Calculated properties

r2SCAN run on BaPd5Ge2 (space group Immm, no. 71) (remark: metallic, and in good metals electrons carry most of the heat) finished: B/G = 2.52, P-wave velocity V_P = 4.03 km/s, shear wave velocity = 2.05 km/s, average acoustic velocity = 2.30 km/s, T_Debye = 258 K, κ_L,min = 0.64 W m-1 K-1
r²SCAN+rVV10 shifted to the HSE06 gap run on Cs3CeEr3Se8 (space group R-3m) finished: zero-frequency electronic refractive index = 2.28, optical permittivity ε_opt = 5.19, n at 589 nm = 2.53, static electronic birefringence = 0.171, Δn(589 nm) = 0.355, photon energy at which the direct absorption coefficient reaches 1 μm⁻¹ = 2.29 eV
r2SCAN run on Ba3Te4O11 (space group P-1, no. 2) finished: stiffness coefficient c24 = -0.3 GPa, stiffness coefficient c25 = -2.0 GPa, stiffness coefficient c26 = -5.8 GPa, stiffness coefficient c34 = -0.2 GPa, stiffness coefficient c35 = 6.0 GPa, stiffness coefficient c36 = 1.1 GPa
r2SCAN run on SrPd4SnAs2 (space group P4/mmm, no. 123) finished: mean net atomic charge of Sr from Bader analysis = 1.43 e, mean net atomic charge of Pd from Bader analysis = -0.35 e, mean net atomic charge of Sn from Bader analysis = 0.70 e, mean net atomic charge of As from Bader analysis = -0.36 e
r²SCAN+SOC run on BH3Se (space group Pmc21) finished: electronic band gap at the r2SCAN+SOC level = 4.72 eV
r2SCAN run on ordered Sr1.5Ca0.5Zn (space group P4/mmm, no. 123) finished: formation energy = -0.11 eV/atom
r²SCAN shifted to the HSE06 gap run on osmium sesquisilicide (space group Pbcn, no. 60) finished: zero-frequency electronic refractive index = 3.98, optical permittivity ε_opt = 15.9, n at 589 nm = 4.74, static electronic birefringence = 0.153, Δn(589 nm) = 0.399, photon energy at which the direct absorption coefficient reaches 1 μm⁻¹ = 1.60 eV
r2SCAN run on ordered CaZr0.5Ti0.5GeO5 (space group P-1, no. 2) finished: splitting of the top two valence bands = 0.11 eV
HSE06 run on LiPdCl4 (space group P-1, no. 2) finished: largest sphere-integrated Pd moment magnitude = 0.57 Bohr magnetons, largest sphere-integrated Cl moment magnitude = 0.16 Bohr magnetons
r²SCAN+SOC run on yttrium tantalate (space group Cmc21, no. 36) finished: spin splitting of the valence band = 2 meV, SOC-induced conduction-band spin splitting = 0.00 meV
r2SCAN run on Mo12Al3Si (space group Pmmm, no. 47) finished: Mo-4d N(E_F) per eV per Mo atom = 0.57, Al-3p N(E_F) per eV per Al atom = 0.18, Si-3p N(E_F) per eV per Si atom = 0.17
r²SCAN+rVV10 shifted to the HSE06 gap run on Sr2BiInS5 (space group Cmc21, no. 36) finished: calculated absorption onset relative to the band gap = 0.60 eV, photon energy at which the direct absorption coefficient reaches 10 μm⁻¹ = 3.42 eV, α_direct at λ = 589 nm = 0.00 per μm, ideal PCE at 0.5 μm absorber thickness (direct transitions only) = 5.1 %
r2SCAN run on Sr2Pt3AgSi4 (space group P-4m2, no. 115) finished: unscreened free-electron (Drude) plasma energy = 4.60 eV, smallest principal Drude plasma energy ħω_p = 2.53 eV, lowest bulk plasmon energy = 15.43 eV, plasmonic figure of merit −ε′/ε″ at 633 nm = 0.75, solar absorptance at zero transmittance = 35 %, luminous transmittance of a 10 nm thick film = 39 %
r²SCAN+rVV10 run on RbPb3Br7 (space group C2/m, no. 12) finished: volume per atom = 33.7 A^3/atom
r²SCAN+rVV10 run on C20H30F6FeP (space group C2/m, no. 12) finished: iron 3d occupation number per atom = 6.6, DOS-weighted average of E − E_VBM over occupied Fe 3d states = -1.33 eV, carbon 2p occupation number per atom = 3.0, DOS-weighted average of E − E_VBM over occupied C 2p states = -5.10 eV, phosphorus 3p occupation number per atom = 0.8, DOS-weighted average of E − E_VBM over occupied P 3p states = -8.42 eV
r2SCAN run on Ni5Pt6Ga (space group Cmmm, no. 65) finished: gallium 4p occupation number per atom = 2.4, centre of gravity of the occupied Ga 4p states with respect to the Fermi energy = -4.84 eV
r2SCAN run on Na2SiN2 (space group Ibam, no. 72) finished: energy above the hull (EAH) = 0.0 meV/atom, E_coh = 4.05 eV/atom, mass density = 2.74 g/cm³
r²SCAN+rVV10 run on Rb2Cd2BiAs (space group P4mm) finished: volume per atom = 32.0 A^3/atom
r²SCAN+rVV10 run on La8Bi5Se (space group I-4) finished: density of states at the Fermi level = 0.96 per eV per atom
HSE06 run on barium zinc oxysulfide (space group Cmcm, no. 63) finished: calculated electronic band gap = 3.41 eV [observed: band gap 3.9 eV (powder, diffuse reflectance)]
r2SCAN run on NbPd4Au (space group C2/m, no. 12) finished: niobium electric field gradient (V_zz) = 2.67 ×10²¹ V/m², EFG asymmetry (Nb) = 0.30, magnitude of C_Q(Nb) = 20.7 MHz, highest nuclear quadrupole resonance frequency of niobium = 3.42 MHz
r2SCAN run on Sr5In4Sn (space group P4/mmm, no. 123) finished: mean net atomic charge of Sr from Bader analysis = 1.29 e, mean net atomic charge of In from Bader analysis = -1.25 e, mean net atomic charge of Sn from Bader analysis = -1.44 e
r2SCAN run on HfPd12Cu6 (space group R-3, no. 148) finished: volume per atom = 14.2 A^3/atom
r²SCAN+rVV10 run on CsPdNpSe3 (space group Cmcm, no. 63) finished: calculated SOC-corrected band gap = 0.00 eV